DFT results

We ran PBE on Se replacing As (Se<sub>As</sub>) (site 2 of 3) in ordered AlP<sub>0.5</sub>As<sub>0.5</sub> [Pm] (1 in every 6 substituted) (remark: doubtful) and found that its total magnetization of the cell is 0.111 μB and its largest local magnetic moment (spin contribution) is 0.002 μB. When the (10-10) surface of hexagonal InGaO3 [P63/mmc] (5.8 Å film) is calculated with MACE-MPA-0+D3(BJ) (machine-learned potential), the specific surface energy is 1.01 J/m2. Experiment gives Rb2GeF6 (P63mc) a volume of 16.35 Å³/atom (diffraction). We ran SevenNet-0 (machine-learned potential) on cubic Rb2GeF6 [Fm-3m] and found that its volume per atom is 18.6 A^3/atom. We ran HSE06 on the (11-20) surface of Al4P2AsSb [R3m] (8.1 Å film) and found that its EA is 4.02 eV. When the AlSc<sub>2</sub>N<sub>3</sub>(10-10) surface [P-3m1] (10.7 Å slab) is calculated with vdW-DF (remark: doubtful: it includes the strain energy of another functional's geometry), the specific surface energy is 3.16 J/m2. When the rutile SnO<sub>2</sub>(100) surface [P4<sub>2</sub>/mnm] (9.5 Å slab) is calculated with LDA (remark: doubtful: it includes the strain energy of another functional's geometry), the specific surface energy is 1.58 J/m2. Experiment gives SnS2 (P-3m1) an ionisation energy of 6.44 eV (single crystal, 300 K, slight surface contamination, possible band bending, XPS). When a free-standing 2D crystal of 2H-SnS<sub>2</sub> (N = 4 layers) is calculated with PBE0@PBE, the IP is 7.56 eV. When ordered Ga<sub>0.5</sub>Al<sub>0.5</sub>Bi [P-4m2] is calculated with PBE, the lattice parameter along the a axis is 4.566 Å and the lattice constant c is 6.421 Å.